First-principles data

When Ru2Ca5Sr3N8 (P1) is calculated with r2SCAN meta-GGA, the highest Gamma-point phonon wavenumber of the calculated cell is 726.6 cm^-1.
We ran r2SCAN meta-GGA on Ca2AuGa3 (Cm) (-1.6% uniaxial strain along [001]) and found that its maximum distance from Ga to its first-shell neighbors is 3.320 Å and its average transverse strain is 0.331 %.
We ran HSE06+D3(BJ) on LiSO3F (lithium fluorosulfonate) (C2/m) and found that its heat of formation is -1.94 eV atom⁻¹.
We ran SevenNet-l3i5 (machine-learned potential) on MgCuF4 (P21/c) (remark: without LO-TO splitting) and found that its ω_max(Γ) is 494 cm^-1.
We ran GGA-PBEsol on MoTiSi3C5 (P3m1) (+2% (0001) biaxial strain) (remark: without LO-TO splitting) and found that its ω_max(Γ) is 793 cm^-1.
When LaBaNO (R3m) (+1.5% (10-10) biaxial strain) is calculated with r2SCAN meta-GGA, the strain energy per atom is 3.250 meV/atom and the average in-plane stress (tensile positive) is 1.833 GPa.
When AlGa3N3As (Pm) (+1.2% (001) biaxial strain) is calculated with LAK, the DOS within ~0.2 eV of EF is 0.022 states/eV per atom.
When Sn3Pd2 (P-3m1) is calculated with r2SCAN meta-GGA, the heat of formation is -0.28 eV atom⁻¹.
We ran TASK on Al2BP2As (P3m1) and found that its calculated band gap is 1.81 eV.
When PbSe2 (lead diselenide) (Fd-3m) is calculated with DFT-LDA (remark: doubtful: it includes the strain energy of another functional's geometry), the heat of formation is 0.02 eV atom⁻¹.
When Sn2Au (Pnnm) (+4.5% biaxial strain in (010), no Poisson relaxation) is calculated with PET-OMat-S (machine-learned potential) (remark: doubtful: it relaxed to a cell whose proportions differ from the given one's by over 8%), the strain energy per atom is 35.18 meV/atom and the average in-plane stress (tensile positive) is 4.120 GPa.
We ran r2SCAN meta-GGA on ReB2 (R-3m) (+1.6% biaxial strain in the (10-10) plane) and found that its volume per atom is 9.1 A^3/atom. In the lab, unstrained ReB2 (P63/mmc) shows a volume of 9.08 Å³/atom (diffraction).
We ran r2SCAN meta-GGA on Mg4Si3GeN8 (P1) and found that its mean Ge–neighbor distance (4 nearest neighbors) is 1.854 Å.
When Ni2La2GeP (P-6m2) is calculated with r2SCAN meta-GGA, the basal-plane resistivity due to electron-phonon scattering at room temperature is 34.02 micro-ohm cm, the e-ph resistivity at room temperature (I ∥ c) is 564.9 micro-ohm cm, the λ is 0.364 and the 300 K electron mean free path is 5.714 nm.
We ran GGA-PBEsol on AuSr2Sb (P4/mmm) (remark: without LO-TO splitting) and found that its ω_max(Γ) is 148 cm^-1.
When PtAuAg2 (P-6m2) is calculated with GGA-PBEsol (remark: without LO-TO splitting), the ω_max(Γ) is 183 cm^-1.